{"formula": "tetragonal Al3AsSb2", "sg": "I-4m2, tetragonal", "xc": "RS-DDH", "computed smallest direct gap [eV]": 1.456}
{"formula": "orthorhombic Sr3AsP", "sg": "Pmmn, orthorhombic", "xc": "r2SCANh+SOC", "computed band gap [eV]": 1.73}
{"formula": "hexagonal HfCuGe", "sg": "P63/mmc, hexagonal", "xc": "r2SCAN meta-GGA", "density [g/cm³]": 10.97, "mean distance to the nearest neighbour [Å]": 2.530, "lattice constant a [Å]": 4.082, "lattice constant c [Å]": 6.597, "mean distance from the Ge site to its 10 nearest neighbours [Å]": 2.763}
{"formula": "trigonal B4N3As", "sg": "P3m1, trigonal", "case": "under biaxial strain of +1.2% in the (0001) plane", "xc": "r2SCAN meta-GGA", "resistivity from phonons at 300 K (in the basal plane) [μΩ cm]": 47.55, "resistivity from phonons at 300 K (along c) [μΩ cm]": 109.6, "electron-phonon coupling constant λ": 0.502, "electrons' mean free path at 300 K [nm]": 7.149}
{"formula": "MoZnB4", "sg": "Immm", "xc": "DFT (PBEsol)", "bulk modulus [GPa]": 251}
{"formula": "LiSrSb", "sg": "P4/nmm", "xc": "HISS+SOC", "volume [Å³ per atom]": 27.7, "measured": "LiSrSb (Pnma): volume = 27.29 Å³/atom (diffraction)"}
{"formula": "cubic Na3AuO", "sg": "Pm-3m, cubic", "case": "under biaxial strain of +2% in the (001) plane", "xc": "PBEsol+D3(BJ)", "energy relative to the unstrained cell [meV/atom]": 3.918, "mean in-plane stress, positive in tension [GPa]": 1.722}
{"formula": "Ba2ZrTiN4", "sg": "P4mm", "case": "+2.4% biaxial strain in the (001) plane", "xc": "HSE06 hybrid DFT", "volume [Å³ per atom]": 17.3}